Simulation summary

[r2SCAN+rVV10] InCsF3 (Fm-3m): rigidity modulus = 13.7 GPa, elastic modulus = 37 GPa
[DFT (r2SCAN)] delta′-Al3Li (Pm-3m): rigidity modulus = 50 GPa, elastic modulus = 121 GPa
[DFT (r2SCAN)] strontium aluminate (I-4): rigidity modulus = 31.6 GPa, elastic modulus = 83.1 GPa
[r2SCAN+rVV10] Ra2ZnN2 (I4/mmm): rigidity modulus = 22 GPa, elastic modulus = 59 GPa
[DFT (r2SCAN)] sodium iodide (P63/mmc): rigidity modulus = 2.8 GPa, elastic modulus = 7.7 GPa; vs lab value: NaI (Fm-3m): shear modulus 8.4 GPa; NaI (NaCl structure, Fm-3m): Young's modulus 21.85 GPa (polycrystal, 298 K, Voigt-Reuss-Hill average of single-crystal constants, from single-crystal elastic constants)
[DFT (r2SCAN)] LaCa2SbO6 (Pc): rigidity modulus = 66 GPa, elastic modulus = 170 GPa
[DFT (r2SCAN)] TaCaN2 (R-3m): rigidity modulus = 157.7 GPa, elastic modulus = 380 GPa
[r2SCAN+rVV10] lead tetrafluoride (R-3c): rigidity modulus = 10.2 GPa, elastic modulus = 26.7 GPa
[DFT (r2SCAN)] NaSbO3 (Fd-3m): rigidity modulus = 83 GPa, elastic modulus = 204 GPa
[DFT (r2SCAN)] ZnCuPt2 (Fm-3m): rigidity modulus = 65 GPa, elastic modulus = 175 GPa
[DFT (r2SCAN)] Gd2SrB2N4 (Immm): rigidity modulus = 85.1 GPa, elastic modulus = 212 GPa
[DFT (r2SCAN)] Fe2LuB2 (I4/mmm), spin polarisation off: rigidity modulus = 86.8 GPa, elastic modulus = 209 GPa
[DFT (r2SCAN)] Li6O4 (C2/m): rigidity modulus = 57 GPa, elastic modulus = 138 GPa
[DFT (r2SCAN)] Rh3GdB2 (P6/mmm): rigidity modulus = 68.5 GPa, elastic modulus = 186 GPa
[DFT (r2SCAN)] AlTi3C (Pm-3m): rigidity modulus = 109 GPa, elastic modulus = 267 GPa; vs lab value: shear modulus 83.4 GPa (powder), Young's modulus 208.9 GPa (powder)
[r2SCAN+U] NiLi2F6 (P312): rigidity modulus = 25 GPa, elastic modulus = 63 GPa